Calculated properties

When SiHfO4 in P4/nbm is calculated with HSE06@PBE, the calculated E_gap is 6.09 eV. As measured, SiHfO4 (amorphous) has a band gap of 6.0 eV. We ran PET-MAD-S 1.6 (machine-learned potential) on a neutral native Si interstitial (Si(i)) in ordered SrCuSi0.5Ge0.5 in Pmm2, #25 (24-atom simulation cell, with respect to the elemental phases) and found that its formation energy E_f is 0.75 eV. When ordered PbSe0.5Te0.5 in R-3m, #166 is calculated with DFT-PBE, the calculated E_gap is 0.47 eV. In experiments on PbSe0.5Te0.5 (alloy, Fm-3m), the band gap is 0.3 eV (300 K, optical gap). We ran DFT (LDA) on a neutral single vacancy (V(Al)) (site 1 of 2) in dhcp Al (36-atom supercell) and found that its density of states within about 0.4 eV of the Fermi energy is 0.412 states/eV per atom.